First-principles data

r2SCANh run on MgTe in Fm-3m, +1.5% biaxial strain in the (001) plane, other dimensions held finished: calculated E_gap = 1.29 eV [measured: unstrained MgTe (F-43m): band gap = 3.6 eV]
DFT-HSE06 run on KRb3Sr4Bi3As in I4mm finished: calculated E_gap = 1.19 eV
DFT-HSE06 run on LaAl2B2 in P-3m1, on the lattice of LaAl2C2 finished: calculated E_gap = 0.00 eV
PBE0-1/3 run on triclinic strontium magnesium molybdate finished: calculated E_gap = 5.05 eV [measured: optical gap = 2.7 eV (at room temperature, from the onset of optical absorption)]
DFT (LDA) run on Cs2Na2SeIBr in I4mm finished: calculated E_gap = 2.06 eV
optB88-vdW run on SrSnC in P4/nmm, on the lattice of SrSnN finished: calculated E_gap = 0.00 eV
DFT-HSE06 run on Ga2In3As3Sb2 in Imm2 finished: calculated E_gap = 0.18 eV
WC run on PdInBi in P6_3mc finished: calculated E_gap = 0.00 eV
mBJ run on LiPbCl3 in Pm finished: calculated E_gap = 5.04 eV
QSGW run on CsLiMgTe2 in I-4m2 finished: calculated E_gap = 4.19 eV
B3LYP run on MgZn5O6 in P-3m1 finished: calculated E_gap = 3.52 eV
DFT-PBEsol run on In4AlP4Sb in R3m, on the lattice of In4AlAs4Sb finished: calculated E_gap = 0.00 eV
HISS run on MgZrTiO5 in Cmc2_1, at 4 GPa finished: calculated E_gap = 5.88 eV
DFT-HSE06 run on Ag2ZnTiS2Te2 in Fmm2 finished: calculated E_gap = 0.64 eV
DFT-HSE06 run on BaZnSbH in P3m1 finished: calculated E_gap = 1.67 eV
TASK run on Ba2InPO6 in Fm-3m, +0.75% biaxial strain in the (001) plane finished: calculated E_gap = 2.04 eV
DFT-HSE06 run on MgScSi2 in P4/mmm, on the lattice of MgScGe2 finished: calculated E_gap = 0.00 eV
DFT-HSE06 run on GaAl2P2As in I-4m2, +4.5% biaxial strain in the (001) plane, other dimensions held finished: calculated E_gap = 2.06 eV
HISS+SOC run on Ba2CaAl in P4/mmm finished: calculated E_gap = 0.00 eV
DFT-HSE06 run on Cd2Ag3 in Immm finished: calculated E_gap = 0.00 eV
DFT-HSE06 run on LiGeP in P3m1 finished: calculated E_gap = 0.98 eV
HISS run on Ta5Ru in Cmmm, +3% uniaxial strain along [100] finished: calculated E_gap = 0.00 eV
DFT-HSE06 run on Ti2MoSi in P4_2/mmc finished: calculated E_gap = 0.00 eV
DFT-PBEsol run on orthorhombic cesium lead bromide, +1.6% uniaxial strain along [001], other dimensions held finished: calculated E_gap = 2.78 eV
DFT-PBEsol run on Bi2Sb4O8S in P-1 finished: calculated E_gap = 1.53 eV
DFT-PBEsol run on fergusonite YNbO4 in C2/c finished: calculated E_gap = 3.57 eV [measured: optical gap = 4.4 eV (at an unstated temperature, from Tauc plots of transmittance, on a single crystal)]
DFT-PBEsol run on Fe3In in Pm-3m finished: calculated E_gap = 0.00 eV
HISS run on TiTe2S in P2_1/m finished: calculated E_gap = 0.00 eV
HISS run on ZrW2S2Se4 in P-3m1 finished: calculated E_gap = 0.00 eV
DFT-PBEsol run on Li5TaO5 in C2/m finished: calculated E_gap = 3.81 eV
vdW-DF-cx run on In2GaAlP4 in Pm, -2% uniaxial strain along [010] finished: calculated E_gap = 0.90 eV [measured: unstrained Al0.25Ga0.25In0.5P (alloy, F-43m): band gap = 2.25 eV (disordered alloy, at direct-indirect crossover composition)]
DFT-HSE06 run on KNaLiSb in R3m finished: calculated E_gap = 0.75 eV